{"compound": "rock salt barium selenide", "space_group": "#225", "system": "at the r2SCAN+rVV10 geometry", "method": "r2SCAN with spin-orbit coupling, by independent particles and with the shift to HSE06's gap, at long wavelengths", "refraction index": 2.18, "refractive index anisotropy (Δn)": 0.000, "measured": "refractive index 2.23 (at 675 nm)"}
{"compound": "double perovskite Ca₂InNbO₆", "system": "using r2SCAN+D4 cell and atomic positions", "method": "r2SCAN", "remark": "of the electrons alone, at long wavelengths", "refraction index": 2.09, "refractive index anisotropy (Δn)": 0.0275}
{"compound": "Na3AlF6", "space_group": "P21/c", "method": "HSE06+D3", "remark": "of the electrons alone, at long wavelengths", "refraction index": 1.35, "refractive index anisotropy (Δn)": 0.00145, "measured": "refractive index 1.34 (cryolite, at 589 nm, single value), size of the birefringence 0.001 (cryolite, monoclinic, at 589 nm, maximum birefringence)"}
{"compound": "LiMnPO4", "space_group": "Pnma", "method": "HSEsol", "remark": "of the electrons alone, at long wavelengths", "refraction index": 1.69, "refractive index anisotropy (Δn)": 0.0160, "measured": "refractive index 1.666 (lithiophilite, at 589 nm, middle principal value), size of the birefringence 0.014 (lithiophilite, at 589 nm, approximate maximum birefringence)"}
{"compound": "GeLi₂O₅Ti", "space_group": "#129", "system": "at the r2SCAN+rVV10 geometry", "method": "r2SCAN", "remark": "of the electrons alone, at long wavelengths", "refraction index": 1.88, "refractive index anisotropy (Δn)": 0.0767}
{"compound": "chalcopyrite zinc germanium phosphide", "method": "revPBE+D3", "remark": "of the electrons alone, at long wavelengths", "refraction index": 3.39, "refractive index anisotropy (Δn)": 0.0384, "measured": "refractive index 3.14 (at 2300 nm), size of the birefringence 0.039 (single crystal, positive uniaxial)"}
{"compound": "aluminum arsenide", "method": "revPBE+D3", "remark": "of the electrons alone, at long wavelengths", "refraction index": 3.01, "refractive index anisotropy (Δn)": 0.000, "measured": "refractive index 3.1 (approximate)"}
{"compound": "chalcopyrite cadmium silicon arsenide", "method": "revPBE", "remark": "of the electrons alone, at long wavelengths", "refraction index": 3.78, "refractive index anisotropy (Δn)": 0.0724}
{"compound": "α-sodium molybdate", "method": "r2SCAN0", "remark": "of the electrons alone, at long wavelengths", "refraction index": 1.64, "refractive index anisotropy (Δn)": 0.000, "measured": "refractive index 1.714"}
{"compound": "aluminum antimonide", "system": "at the r2SCAN+rVV10 geometry", "method": "r2SCAN+rVV10 with independent particles and G0W0's gap, at long wavelengths", "refraction index": 3.10, "refractive index anisotropy (Δn)": 0.000, "measured": "refractive index 3.4 (zincblende, 300 K)"}
{"compound": "tetragonal barium tungstate", "system": "using the r²SCAN-relaxed structure", "method": "r2SCAN with independent particles and HSE06's gap, at 589 nm", "refraction index": 1.91, "refractive index anisotropy (Δn)": 0.0220, "measured": "refractive index 1.84 (tetragonal, at 1064 nm)"}
{"compound": "calcite-type magnesium carbonate", "system": "using r2SCAN+D4 cell and atomic positions", "method": "r2SCAN", "remark": "of the electrons alone, at long wavelengths", "refraction index": 1.63, "refractive index anisotropy (Δn)": 0.177, "measured": "refractive index 1.65 (magnesite, orientation-averaged, visible, relative to air), size of the birefringence 0.202 (magnesite, single crystal, at 589 nm)"}
{"compound": "rock salt silver bromide", "space_group": "#225", "system": "using the r²SCAN-relaxed structure", "method": "HSE06", "remark": "on the structure from r²SCAN, of the electrons alone, at long wavelengths", "refraction index": 2.21, "refractive index anisotropy (Δn)": 0.000, "measured": "refractive index 2.25 (bromyrite, at 589 nm, cubic)"}
{"compound": "lithium metagermanate", "space_group": "#36", "method": "r2SCAN", "remark": "of the electrons alone, at long wavelengths", "refraction index": 1.69, "refractive index anisotropy (Δn)": 0.0352, "measured": "refractive index 1.73 (orthorhombic, at 589 nm)"}
{"compound": "rock salt calcium selenide", "space_group": "#225", "method": "r2SCAN+rVV10", "remark": "of the electrons alone, at long wavelengths", "refraction index": 2.26, "refractive index anisotropy (Δn)": 0.000, "measured": "refractive index 2.274 (B1, at 589 nm)"}
{"compound": "calcite calcium carbonate", "space_group": "#167", "method": "PBE0", "remark": "of the electrons alone, at long wavelengths", "refraction index": 1.59, "refractive index anisotropy (Δn)": 0.158, "measured": "refractive index 1.601 (calcite, at 589 nm, single value for anisotropic crystal), size of the birefringence 0.172 (chalk pigment)"}
{"compound": "wolframite-type magnesium tungstate", "space_group": "#13", "method": "r2SCANh", "remark": "of the electrons alone, at long wavelengths", "refraction index": 1.99, "refractive index anisotropy (Δn)": 0.194, "measured": "refractive index 1.988 (at 633 nm, least principal value, prism coupler)"}
{"compound": "rock salt sodium fluoride", "space_group": "#225", "method": "PBE0", "remark": "of the electrons alone, at long wavelengths", "refraction index": 1.33, "refractive index anisotropy (Δn)": 0.000, "measured": "refractive index 1.326 (at 589 nm)"}
{"compound": "BaCuHo₂O₅", "space_group": "#62", "method": "HSEsol", "remark": "of the electrons alone, at long wavelengths", "refraction index": 2.07, "refractive index anisotropy (Δn)": 0.0591}
{"compound": "β-potassium chromate", "method": "revPBE", "remark": "it relaxed far from the starting structure; of the electrons alone, at long wavelengths", "refraction index": 1.56, "refractive index anisotropy (Δn)": 0.00287, "measured": "refractive index 1.74 (rhombic, at 589 nm)"}
{"compound": "Cs₂O₁₂TeW₃", "space_group": "#173", "method": "PBE+D3", "remark": "of the electrons alone, at long wavelengths", "refraction index": 2.10, "refractive index anisotropy (Δn)": 0.167}
{"compound": "cubic perovskite lithium barium fluoride", "system": "using the r²SCAN-relaxed structure", "method": "r2SCAN with spin-orbit coupling, by independent particles and with the shift to HSE06's gap, at long wavelengths", "refraction index": 1.56, "refractive index anisotropy (Δn)": 0.000, "measured": "refractive index 1.544 (at 632.8 nm)"}
{"compound": "double perovskite AlCa₂NbO₆", "method": "r2SCANh", "remark": "of the electrons alone, at long wavelengths", "refraction index": 2.01, "refractive index anisotropy (Δn)": 0.0146}
{"compound": "corundum-type Mg4Ta2O9", "space_group": "P-3c1", "method": "HSE06+D3", "remark": "of the electrons alone, at long wavelengths", "refraction index": 1.86, "refractive index anisotropy (Δn)": 0.0211}